Simulation summary

MnRuBi4 (P2/m)
functional: DFT (r2SCAN)
remark: not the ground state
net magnetic moment μ: 0.69 μ_B/atom

AgHfNbO5 (C2/c)
functional: evGW@r2SCAN
computed bandgap energy: 4.61 eV

MnSnF6 (P-1)
functional: DFT-PBEsol
net magnetic moment μ: 0.00 μ_B/atom

A15 Cr3Ge, -4.5% equibiaxial strain in (111)
functional: CHGNet 0.3.0 (machine-learned potential)
remark: without LO-TO splitting
ω_max(Γ): 244 cm⁻¹

VW2MoSi8 (Cmmm)
functional: DFT-PBEsol
wavenumber of the lowest-lying optical phonon at the Brillouin zone centre (negative if imaginary): 153.3 cm⁻¹
λ_ep: 0.182
electron mean free path λ (300 K): 11.64 nm

VInSbF6 (P3)
functional: optB88-vdW+U
net magnetic moment μ: 0.33 μ_B/atom

ordered PbSi0.5Ge1.5 (Cm)
functional: PET-MAD-S 1.6 (machine-learned potential)
incompressibility: 51 GPa

TiTa2Si6 (C222)
functional: PET-MAD-S 1.6 (machine-learned potential)
incompressibility: 155 GPa

Ti3Cu4 (I4/mmm), -1% axial strain in the [001] direction
functional: DFT (r2SCAN)
unit-cell parameter a: 3.125 angstrom
c-axis lattice parameter: 19.58 angstrom
crystallographic density D_x: 6.909 g/cc
mean nearest-neighbour (NN) spacing: 2.574 angstrom
shortest Cu–neighbor distance in the first coordination shell: 2.541 angstrom
distance from Cu to its farthest first-shell neighbor: 3.125 angstrom
experiment: unstrained Ti3Cu4 (Ti3Cu4 type, I4/mmm): a = 3.126 Å

Al6PAs2Sb3 (P3m1), (0001)-plane biaxial strain: +1.5%, cell clamped out of plane
functional: DFT-PBEsol
E_strain: 5.134 meV/atom
⟨σ_∥⟩ (tension positive): 2.123 GPa

Hf2MoPt (Fm-3m)
functional: TM
average volume per atom: 17.5 A^3/atom

ScBi2SbS6 (P1), -1.2% uniaxial strain along [001]
functional: DFT-PBEsol
average volume per atom: 25.3 A^3/atom

GeC (R3m)
functional: PBEsol+SOC
computed minimum direct energy gap: 3.206 eV

NaSbO2 (C2/c)
functional: DFT-PBEsol
remark: doubtful: it relaxed to a cell whose proportions differ from the given one's by over 8%
ε(0): 15.2

In3SbSe2 (Fmmm)
functional: TM
computed bandgap energy: 0.00 eV

W2MoGeC4 (P3m1), -0.5% equibiaxial strain in (11-20)
functional: DFT (r2SCAN)
average volume per atom: 12.5 A^3/atom

In3As2N (I-4m2)
functional: DFT-PBEsol
crystallographic density D_x: 6.045 g/cc
mean nearest-neighbour (NN) spacing: 2.430 angstrom
unit-cell parameter a: 4.061 angstrom
c-axis lattice parameter: 16.93 angstrom
average of the 4 shortest interatomic distances from the N site: 2.274 angstrom

MgNiCuZn (F-43m), pressurized to 5 GPa
functional: DFT (LDA)
remark: without LO-TO splitting
ω_max(Γ): 347 cm⁻¹

CdHg4S3Te2 (R3m)
functional: DFT (r2SCAN)
crystallographic density D_x: 7.107 g/cc
mean nearest-neighbour (NN) spacing: 2.636 angstrom
unit-cell parameter a: 4.366 angstrom
c-axis lattice parameter: 53.75 angstrom
average of the 4 shortest interatomic distances from the Cd site: 2.784 angstrom

Ra2AsI (R-3m), -1% uniaxial strain along [11-20]
functional: DFT (r2SCAN)
mean transverse strain ε_trans: 0.291 %

In4Al4P3As5 (Cm)
functional: PBE0
computed minimum direct energy gap: 2.280 eV

Cd3Mg2S4Se (R3m)
functional: DFT (r2SCAN)
average volume per atom: 25.0 A^3/atom

In2AlBP4 (Amm2)
functional: hybrid DFT (HSE06)
computed bandgap energy: 0.99 eV

La6MoO12 (R-3), pressurized to 8 GPa
functional: DFT (r2SCAN)
ε(0): 22.8

FrOsF6 (R-3m), +2% equibiaxial strain in (10-10)
functional: r2SCANh
average volume per atom: 20.2 A^3/atom

NbVPt8 (Cmmm)
functional: DFT-PBEsol
wavenumber of the lowest-lying optical phonon at the Brillouin zone centre (negative if imaginary): 62.05 cm⁻¹

MgCdZn2O4 (Cmmm), +1.5% shear strain between [010] and [001]
functional: SevenNet-0 (machine-learned potential)
E_strain: 0.265 meV/atom
shear stress: 0.538 GPa

BCl (P42/nmc), pressurized to 2 GPa
functional: r2SCAN+D3(BJ)
average volume per atom: 18.8 A^3/atom
experiment: BCl (P42/nmc) at ambient pressure: volume = 22.29 Å³/atom (diffraction)

B5N2P2As (I-4m2)
functional: DFT (r2SCAN)
wavenumber of the lowest-lying optical phonon at the Brillouin zone centre (negative if imaginary): 166.9 cm⁻¹

Pd2NiSn (Fm-3m)
functional: DFT (r2SCAN)
crystallographic density D_x: 10.78 g/cc
mean nearest-neighbour (NN) spacing: 2.693 angstrom
unit-cell parameter a: 6.219 angstrom
average of the 8 shortest interatomic distances from the Ni site: 2.693 angstrom

YTiNb2Ge2 (P4mm)
functional: DFT (r2SCAN)
average volume per atom: 19.2 A^3/atom

h-BN (P63/mmc)
functional: r2SCAN+rVV10
remark: doubtful: two programs disagree under rev-vdW-DF2
direction-averaged lattice contribution to the thermal conductivity at 300 K: 231.8 W/mK
lattice contribution to the thermal conductivity normal to the c axis at 300 K: 344.0 W/mK
c-axis lattice thermal conductivity at 300 K: 7.484 W/mK
isotopically pure lattice thermal conductivity κ_pure at 300 K, averaged over x, y and z: 291.2 W/mK
experiment: thermal conductivity = 0.19 W/(cm K) (hexagonal, ceramic, 323 K, hot-pressed, parallel to pressing direction), thermal conductivity = 390 W/(m K) (h-BN, in the basal plane, 298 K), thermal conductivity = 2.9 W/(m K) (hexagonal (α-BN), along c)